Computed values

formula	symmetry	functional	max. atomic moment [μ_B]	μ<sub>0M</sub> [T]	lowest energy among non-FM spin configurations, referenced to FM [meV per magnetic atom]	experimental value
MnSb2O4	P42/mbc	r2SCAN+U	4.21	0.00	-26	ordered moment = 4.52 μB (for Mn, neutron powder diffraction)